Simulation summary

DFT (PBEsol) predicts that Mg3HgZn2Te6 (P3m1) has a volume of 31.7 Å³ per atom. PBEsol+D3(BJ) gives MgPbZnSe3 (P3m1) a calculated smallest direct gap of 1.263 eV. DFT-LDA gives CuInAl3GaSe8 (R3m) a volume of 21.2 Å³ per atom. PET-OMAD-S (machine-learned potential) predicts that AgBC4P3N (R3m, No. 160) has an energy of formation of 0.91 eV per atom. hybrid DFT (HSE06) gives B19 TiAu martensite (-2% (100) biaxial strain) (remark: without LO-TO splitting) a top optical phonon of 240 cm⁻¹. LAK predicts that PtAl4 (R-3m, No. 166) has a density of states within about 0.2 eV of the Fermi level of 0.351 states/eV per atom. DFT (PBEsol) gives Ti2Ru2NiCuAl2 (P-4m2, No. 115) a density of states within about 0.2 eV of the Fermi level of 0.705 states/eV per atom. BLYP predicts that CdAlAsO (Pca21, No. 29) has a mean electron mass of 0.11 electron masses. SCAN+rVV10 gives Li2Ca4PNSe2 (I4/mmm, No. 139) a mean electron mass of 0.31 electron masses. PBEsol+DMFT gives SrCaRh3Mg (R3m, No. 160) a calculated band gap of 0.00 eV. hybrid DFT (HSE06) predicts that ZnAl2SnN4 (Pm) has a volume of 11.9 Å³ per atom. HSEsol predicts that AuAg2In (P4/mmm, No. 123) has a density of states within about 0.2 eV of the Fermi level of 0.237 states/eV per atom and a mean Fermi velocity of 14.36 10⁵ m/s. r2SCAN+D3(BJ) gives 1T-hafnium disulphide (+1.5% (0001) biaxial strain, out-of-plane dimension fixed) an energy relative to the unstrained cell of 5.283 meV/atom and a mean in-plane stress, positive in tension of 2.612 GPa. DFT-LDA gives HfRu2Ge (Fm-3m, No. 225) a volume of 14.5 Å³ per atom. SevenNet-l3i5 (machine-learned potential) gives MgYPdCu (F-43m, No. 216) an energy of formation of -0.52 eV per atom. DFT (r2SCAN) predicts that gallium(III) nitride (GaN) (R3m, No. 160) (+1.6% (0001) biaxial strain) has a volume of 11.7 Å³ per atom. In experiments on unstrained GaN (P63mc), the volume is 11.52 Å³/atom (diffraction). DFT (r2SCAN) predicts that Sc2RuCo (P4/mmm, No. 123) has a volume of 15.7 Å³ per atom. PET-MAD-S 1.6 (machine-learned potential) predicts that NbZrC (P3m1, No. 156) (remark: doubtful: the cell is unstable against strain in DFT) has an elastic constant C11 of 272.4 GPa, an elastic constant C12 of 87.35 GPa, an elastic constant C13 of 73.35 GPa, an elastic constant C33 of 258.6 GPa and an elastic constant C44 of -72.12 GPa. r2SCAN+SOC predicts that Sn3SiGe4 (Cm, No. 8) (uniaxial strain ∥ [001]: +3%, transverse dimensions constant) has a density of states within about 0.2 eV of the Fermi level of 0.078 states/eV per atom. DFT (PBEsol) predicts that Pb4SiGe3 (R3m, No. 160) has a density of states within about 0.2 eV of the Fermi level of 0.387 states/eV per atom. MS2 predicts that TiGe (P4/mmm) has a volume of 15.6 Å³ per atom. DFT-LDA predicts that Hg2Zn2SeTe3 (P-4m2) has a lowest optical phonon at the zone centre (negative if imaginary) of 19.18 cm⁻¹. hybrid DFT (HSE06) gives Ti3N (P6322, No. 182) a shear modulus (Hill average) of 84.46 GPa, a Young's modulus (Hill average) of 219.3 GPa, an elastic constant C11 of 290.9 GPa, an elastic constant C12 of 143.7 GPa, an elastic constant C13 of 100.7 GPa and an elastic constant C33 of 358.5 GPa. SevenNet-0 (machine-learned potential) predicts that CsZnTlF4 (I4mm, No. 107) (uniaxial strain ∥ [001]: +3%, transverse dimensions constant) has an energy relative to the unstrained cell of 1.492 meV/atom and a uniaxial stress, positive in tension of 0.688 GPa.